Computed values

ScGeSbTe4 (I-4m2), -1.5% biaxial strain in the (001) plane
functional: PBE
strain along the (001) plane normal: 0.236 %

ZrSiO4 (Pmc21)
functional: r2SCAN
remark: doubtful: it includes the strain energy of another functional's geometry
ΔEf: -3.3 eV atom⁻¹
experiment: ZrSiO4 (phase not stated): formation enthalpy = -2034.7 kJ/mol, or -3.5147 eV/atom (298 K)

SiGe (P3m1), (0001) biaxial strain, ε = +3.6%
functional: PBEsol
strain along the (0001) plane normal: -1.473 %

Ti₅NbN₆ (P-3m1), +2.25% axial strain in the [1-100] direction
functional: PBEsol
atomic volume: 10 Å^3/atom

RuMn3O8 (Pm), -0.8% uniaxial strain along [100]
functional: PBEsol
remark: not the ground state; doubtful
computed band gap: 0.0 eV

AuInO2 (R-3m)
functional: PBEsol
atomic volume: 15 Å^3/atom

zinc-blende GaN (F-43m)
functional: PBE
remark: without LO-TO splitting
ω_max(Γ): 518 cm^-1
experiment: highest zone-centre phonon = 552 cm⁻¹

CsCl-type MnV
functional: LDA
C44: 95.50 GPa
ν_VRH: 0.303
longitudinal sound velocity vl (polycrystalline): 7.643 km s⁻¹
S-wave velocity of the polycrystalline material: 4.065 km s⁻¹
Debye characteristic temperature from elastic data: 605.0 K